Within DD-r²SCANH with spin-orbit coupling, alpha-TeO2 is found to have a theoretical band gap of 4.70 eV. Experiment gives TeO2 (P41212) a band gap of 3.58 eV (powder, 295 K, diffuse reflectance).